First-principles data

Compound  Space group  Theory  Remark  Magnetic moment per atom [Bohr magnetons per atom]  measured
LiBr·H<sub>2</sub>O  Cmcm, orthorhombic  r2SCAN+rVV10  -  0.0  -
3R-WS2  R3m  rev-vdW-DF2  -  0.0  -
Ga5Al(BO3)6  P-1  r2SCAN meta-GGA  -  0.0  -
MnPt<sub>5</sub>P  P4/mmm, tetragonal  r2SCAN meta-GGA  -  0.7  saturation moment per atom 0.6414 μB (layered tetragonal, single crystal, in a saturating field, 2 K, magnetisation)
AgGaS2  P-4m2  HSE06 hybrid DFT  -  0.0  -
Ba<sub>3</sub>Sb<sub>2</sub>  Cmcm, orthorhombic  r2SCAN meta-GGA  -  0.0  -
UPd₂Al₃  P6/mmm, No. 191  DFT (PBE)  -  0.0  -
Li6GeO  R-3m  r2SCAN meta-GGA  -  0.0  -
RaNiIO<sub>6</sub>  P312, trigonal  r2SCAN meta-GGA  the magnetic order is undecided  0.1  -
Ti<sub>3</sub>N<sub>4</sub>  P6<sub>3</sub>/m, hexagonal  DFT (PBE)  -  0.0  -
HfIr<sub>3</sub>  P6<sub>3</sub>/mmc, hexagonal  r2SCAN meta-GGA  -  0.0  -
KTaTe<sub>3</sub>  P6<sub>3</sub>/mmc, hexagonal  r2SCAN meta-GGA  -  0.0  -